WS3 [P4/nmm]
functional: PBE+D3(BJ)
lattice parameter a: 6.310 angstrom
c lattice constant: 5.688 angstrom
mass density: 4.107 g/cc
mean NN distance: 2.218 angstrom
minimum distance from W to any other atom: 2.125 angstrom

SnTiTe4 [P2/m]
functional: LDA (VWN)
DOS near EF (about ±0.2 eV): 0.552 states/eV per atom

HgCdSTe [P3m1], biaxially strained by +0.8% in the (0001) plane
functional: PET-OMat-S+D3(BJ) (machine-learned potential)
volume: 30.5 Å³/atom

BeO [F-43m]
functional: PBE
calculated minimum direct energy gap: 7.367 eV
experimental value: BeO (wurtzite, P63mc): band gap 10.6 eV

CuBiF4 [Cmmm]
functional: RPBE
remark: doubtful: it relaxed to a cell whose proportions differ from the given one's by over 8%
net magnetization: 0.01 μB/atom

In2Ga3PAs4 [R3m]
functional: PBE+D3
second-order elastic constant C44: 29.98 GPa
Poisson's ratio from the Hill-averaged bulk and shear moduli: 0.264
theoretical Vickers hardness (Hv, empirical model): 5.101 GPa
longitudinal sound velocity vl (polycrystalline): 4.545 km/s
transverse sound velocity vt of the polycrystalline aggregate: 2.575 km/s
θD from elastic constants: 291.2 K

FeYO3 [R-3]
functional: PBE+U
hole conductivity effective mass (directional harmonic mean): 1.177 mₑ
highest spin magnetic moment among all atomic sites: 4.285 μ_B

ZnSiN2 [R3m], under 10 GPa pressure
functional: r2SCAN
remark: doubtful
conduction-band effective mass: 0.28 mₑ

SnGe6Pb [P3m1], biaxially strained by +1.5% in the (0001) plane
functional: vdW-DF-cx
DOS near EF (about ±0.2 eV): 0.082 states/eV per atom

TaScMg2O6 [Pmm2]
functional: HSE06
calculated bandgap energy: 3.94 eV

Sc2InAlN4 [P2/m]
functional: LDA
wavenumber of the lowest-lying optical phonon at the Brillouin zone centre (negative if imaginary): 150.6 cm⁻¹

zinc-blende ZnS [F-43m], +3% biaxial strain in the (001) plane, other dimensions held
functional: GW (G₀W₀@PBE)
calculated bandgap energy: 2.79 eV
experimental value: unstrained ZnS (β, F-43m): band gap 3.6 eV (0 K)

Zr4AlN3 [P63/mmc], on the lattice of Ti4AlN3
functional: PBE
calculated bandgap energy: 0.00 eV

GeS, sheet, +1% biaxial strain in its plane
functional: HSE06@PBE
calculated minimum direct energy gap: 2.078 eV

HfCoNiSi2 [F222], I-4m2 order
functional: PBE
net magnetization: 0.15 μB/atom

GaAlN2 [Cm], Cm order with 50% unlike pairs
functional: PBEsol
volume: 10.9 Å³/atom